DFT results

Mg4SiGe [P4/mmm] by PBE → shear modulus (Hill average) 44.15 GPa, Young's modulus (Hill average) 103.7 GPa, elastic constant C11 113.0 GPa, elastic constant C12 22.14 GPa, elastic constant C13 22.98 GPa, elastic constant C33 114.7 GPa
rocksalt LaSe [Fm-3m] by MACE-MPA-0 (machine-learned potential) → bulk modulus 67 GPa; vs expt.: bulk modulus 74 GPa
Ta2MoHg [Fm-3m] by PBEsol → volume 17.4 Å³/atom
tetragonal CoNiSnSi [P4mm], (001) biaxial strain, ε∥ = -1.5%, ε⊥ = 0 by PBEsol+SOC (remark: doubtful) → density of states within about 0.2 eV of the Fermi level 0.513 states/eV per atom
cubic SnGe [F-43m] by PBEsol → Vickers hardness (empirical estimate) 4.564 GPa, longitudinal speed of sound in a polycrystal 4.102 km/s, transverse speed of sound in a polycrystal 2.341 km/s, elastic Debye temperature 252.7 K
rhombohedral AlGa3O6 [R3], -1% equibiaxial strain in (0001) by GFN1-xTB (tight binding) → volume 10.2 Å³/atom
orthorhombic Cd3SeTe2 [Imm2] by HSE06@PBE → calculated band gap 1.27 eV
tetragonal InAuO [P4/mmm] by SevenNet-0 (machine-learned potential) (remark: doubtful: it relaxed to a cell whose proportions differ from the given one's by over 8%) → elastic constant C11 112.8 GPa, elastic constant C12 119.2 GPa, elastic constant C13 58.25 GPa, elastic constant C33 141.2 GPa, elastic constant C44 5.83 GPa
cubic TaWMoNi [F-43m] by MACE-MPA-0 (machine-learned potential) → energy of formation 0.05 eV/atom
tetragonal BiFeO3, -1.5% equibiaxial strain in (001) by rev-vdW-DF2 → lattice constant a 3.659 Å, lattice constant c 4.837 Å, density 8.022 g/cm³, mean distance to the nearest neighbour 1.991 Å, shortest distance from O to its first shell of neighbours 1.862 Å, longest distance from O to its first shell of neighbours 1.954 Å; vs expt.: unstrained BiFeO3 (R3c): density 8.37 g/cm³
cubic TiNiAl2 [Fm-3m] by PET-OMat-S (machine-learned potential) → energy of formation -0.33 eV/atom
hexagonal MnVN2Br2 [P-6m2], -0.75% equibiaxial strain in (0001) by LDA → density of states within about 0.2 eV of the Fermi level 0.635 states/eV per atom, spin polarisation near the Fermi level 30.87 %, largest spin moment on one atom 4.068 μB
CrAs [P63/mmc] by WC → density of states within about 0.2 eV of the Fermi level 0.591 states/eV per atom, mean Fermi velocity 4.343 10⁵ m/s, spin polarisation near the Fermi level 30.57 %, largest spin moment on one atom 2.417 μB; vs expt.: CrAs (MnP type): ordered moment 1.7 μB (for Cr, double-helix order)
wurtzite CdO by r²SCAN → volume 16.3 Å³/atom; vs expt.: CdO (Fm-3m): volume 12.95 Å³/atom (diffraction)
tetragonal Li4CaN2 [I4_1/amd] by PBE+D3(BJ) (remark: doubtful: it includes the strain energy of another functional's geometry) → energy of formation -0.63 eV/atom
LaB12Pb [P4/mmm], +1% biaxial strain in the (001) plane by PBEsol → density of states within about 0.4 eV of the Fermi level 0.098 states/eV per atom, energy relative to the unstrained cell 2.808 meV/atom, mean in-plane stress, positive in tension 4.452 GPa
Ta3AlC2 MAX phase, -1.5% equibiaxial strain in (10-10) by optB88-vdW → calculated band gap 0.00 eV
rocksalt LiI by PBE → volume 27.3 Å³/atom; vs expt.: volume 27.00 Å³/atom (diffraction)
orthorhombic AlInN2 [Pmma] by rev-vdW-DF2 → energy of formation -0.24 eV/atom
Sn3SiGe4 [P-43m] by r²SCAN → density of states within about 0.2 eV of the Fermi level 0.014 states/eV per atom
monoclinic Ag2InGaO4 [P2/m] by PBEsol → volume 13.2 Å³/atom
rhombohedral ZnSiN2 [R3m] by HSE06 → calculated band gap 2.08 eV
rhombohedral MgZn4O5 [R3m], +1% equibiaxial strain in (0001) by rigid-ion Morse (force field) → volume 11.9 Å³/atom
GeSnO3 [Pm-3m] by PBE → volume 13.2 Å³/atom